Task: estimate the PET-MAD-S 1.6+D3(BJ) (machine-learned potential) result for CdSe2Sn (space group #160).
Answer: volume 29.9 Å³/atom

Q: What does rVV10 give for BiIn2Sb (space group #99)?
A: The volume is 31.3 Å³/atom.

Q: What does PET-OMat-S (machine-learned potential) give for ordered FeIn1.5Ga0.5Se4 (space group #5)?
A: The volume is 27.6 Å³/atom.

Task: estimate the DFT (r2SCAN) result for Al2SeTe3Zn (space group #1).
Answer: volume 29.2 Å³/atom

Q: What does DFT (r2SCAN) give for ordered MgMo0.5W0.5N2 (space group #12)?
A: The volume is 9.7 Å³/atom.

Task: estimate the DFT (PBEsol) result for BiNb2O8Y (space group #82).
Answer: volume 12.7 Å³/atom

Q: What does r2SCAN+D3(BJ) give for H3NbSe6Ta2 (space group #8)?
A: The volume is 16.8 Å³/atom.

Task: estimate the DFT (r2SCAN) result for samarium(III) nitride (SmN) (space group #225).
Answer: volume 16.1 Å³/atom
When it is measured, the volume is 15.89 Å³/atom (diffraction).

Task: estimate the GAM result for Al9NiPt5 (space group #146).
Answer: volume 16.0 Å³/atom

Task: estimate the MACE-MPA-0 (machine-learned potential) result for CaInMg (space group #129).
Answer: volume 28.5 Å³/atom

Task: estimate the DFT (r2SCAN) result for CSi7 (space group C2/m).
Answer: volume 18.5 Å³/atom

Task: estimate the rVV10 result for CoMg4 (space group Pm-3m).
Answer: volume 22.4 Å³/atom

Q: What does hybrid DFT (HSE06) give for ordered Al0.75Ga0.25P0.5As0.5 (space group #2)?
A: The volume is 22.3 Å³/atom.

Q: What does PET-OMAD-S (machine-learned potential) give for ordered Mg0.1Cd0.1Zn0.8O (space group #65)?
A: The volume is 10.1 Å³/atom.

Q: What does PET-OMAD-S (machine-learned potential) give for barium divanadate (Ba2V2O7) (space group #12)?
A: The volume is 18.2 Å³/atom.

Q: What does DFT (r2SCAN) give for Ir2LaSi2 (space group #69)?
A: The volume is 17.7 Å³/atom.
As measured, Ir2LaSi2 (I4/mmm) has a volume of 17.18 Å³/atom (diffraction).